Calculated properties

With PBE, we obtain for Ga2Th [No. 191] a net spin moment of 0.00 μ_B/atom.
Calculations on BaO9Si4 [No. 188] with PBEsol yield a net spin moment of 0.00 μ_B/atom.
With r²SCAN+rVV10, we obtain for Cl2Se2Ta [No. 2] a net spin moment of 0.00 μ_B/atom.
Calculations on B2O6PbTe [No. 148] with r²SCAN+rVV10 yield a net spin moment of 0.00 μ_B/atom.
Calculations on Cu2Al [Fddd] with r²SCAN yield a net spin moment of 0.00 μ_B/atom.
Calculations on BaFeO3 [No. 160] with r²SCAN+U yield a net spin moment of 0.00 μ_B/atom. In the lab, BaFeO3 (cubic perovskite, Pm-3m) shows a saturation moment per atom of 0.7 μB (powder, in a saturating field, magnetisation).
Calculations on Cu2Mg3S4 [R-3m] with r²SCAN yield a net spin moment of 0.00 μ_B/atom.
With r²SCAN, we obtain for SmTiO3Cl [C2/m] (remark: 4f moments left out) a net spin moment of 0.00 μ_B/atom.
With r²SCAN, we obtain for IrOs3Zr2 [No. 194] a net spin moment of 0.00 μ_B/atom.
With r²SCAN+rVV10, we obtain for GeO6PbTe [No. 149] a net spin moment of 0.00 μ_B/atom.
Calculations on AsBaCs [No. 216] with r²SCAN+rVV10 yield a net spin moment of 0.00 μ_B/atom.
Calculations on B4TaZn [No. 191] with PBE yield a net spin moment of 0.00 μ_B/atom.